GFN1-xTB (tight binding) gives V5NbC3N3 [P3m1] a softest optical mode frequency at q = 0 (negative if unstable) of 71.60 cm⁻¹.

GGA-PBE predicts that MoO5Zr [Pm] has a softest optical mode frequency at q = 0 (negative if unstable) of -272.6 cm⁻¹.

GGA-PBEsol predicts that cubic SrF2 [Fm-3m] (-2.25% biaxial strain in the (001) plane, other dimensions held) has a softest optical mode frequency at q = 0 (negative if unstable) of 242.2 cm⁻¹, a direction-averaged optical dielectric constant of 2.316, a mean long-wavelength refractive index of 1.522 and a birefringence Δn (ne − no) of 0.008. In experiments on SrF2 (Fm-3m), the electronic permittivity is 2.07 (on a single crystal). In experiments on unstrained SrF2 (Fm-3m), the refractive index is 1.4367 (at 656.2 nm, 288 K).

SevenNet-l3i5 (machine-learned potential) gives AgAlSTe [R3m] a softest optical mode frequency at q = 0 (negative if unstable) of 41.87 cm⁻¹.

PET-OMat-S (machine-learned potential) predicts that MoNb2W [P2/m] has a softest optical mode frequency at q = 0 (negative if unstable) of 139.2 cm⁻¹.

GGA-PBEsol predicts that Al4Ba [I4/mmm] (at 4 GPa) has a softest optical mode frequency at q = 0 (negative if unstable) of 87.24 cm⁻¹.

GGA-PBEsol predicts that BrCl2Na3 [I4/mmm] (under biaxial strain of +1% in the (110) plane) has a softest optical mode frequency at q = 0 (negative if unstable) of 57.85 cm⁻¹, a direction-averaged optical dielectric constant of 2.676 and a mean long-wavelength refractive index of 1.636.

GGA-PBE gives a sheet of AlGa5Se6 (-0.75% equibiaxial in-plane strain) a softest optical mode frequency at q = 0 (negative if unstable) of 52.94 cm⁻¹.

GGA-PBE gives OsSi [P213] (lattice fixed to that of FeSi) a softest optical mode frequency at q = 0 (negative if unstable) of 161.8 cm⁻¹.

GGA-PBEsol gives Ba2O4Sn [I4/mmm] (lattice fixed to that of Ba2PbO4) a softest optical mode frequency at q = 0 (negative if unstable) of 68.93 cm⁻¹, a direction-averaged optical dielectric constant of 4.428, a mean long-wavelength refractive index of 2.104 and a birefringence Δn (ne − no) of 0.012.

GGA-PBEsol predicts that NZr3 [R-3c] (under biaxial strain of -0.75% in the (0001) plane) has a softest optical mode frequency at q = 0 (negative if unstable) of 107.6 cm⁻¹.

GGA-PBE gives Ca2O6SnTi [P4/mmm] (lattice fixed to that of Pb2TiSnO6) a softest optical mode frequency at q = 0 (negative if unstable) of -222.5 cm⁻¹.